Compound  Space group  System  measured  Method  Mean atomic volume [Å³ per atom]
TiAl (titanium aluminide)  #51  -  -  r²SCAN  16
Pb$_3$Sn$_2$SeTe$_4$  #107  ε_[100] = -1.2%, uniaxial  -  r²SCAN  33
YCo3NiSn  P2/m  -  -  HSE  17
Cu2ZnSiSeSTe2  Cm  -  -  HSE  23
rutile stannic oxide  #136  ε_[110] = +0.8%, uniaxial  unstrained SnO2 (P42/mnm): volume 11.92 Å³/atom (diffraction)  r²SCAN  12
Cd$_3$ZnSTe$_3$  #160  +3% biaxial strain parallel to (11$\bar{2}$0)  -  Stillinger-Weber (force field)  31
Mg$_2$Sn$_3$S$_3$Se$_2$  #166  -  -  SOGGA  22
Ba$_4$FeCoO$_6$  #12  -  -  HISS  17
LiLaS$_2$  #160  -  -  PET-MAD-S 1.6 (machine-learned potential)  25
Li5Cd4  P-3m1  -  -  r²SCAN  18
CaSc2Ni3  P4/mmm  -  -  HSE  17
Hg4OTe3  P3m1  -  -  r²SCAN  31
Ba$_2$WO$_5$  #62  ε_[100] = +2.4%, uniaxial  -  r²SCAN  16
W$_2$Ru$_2$CN  #6  -  -  r2SCAN+SOC  12
Hg2Zn4Se3Te3  P3m1  -  -  PET-OMAD-S (machine-learned potential)  27
ZnAsSe  #164  -  -  r2SCAN+D3(BJ)  25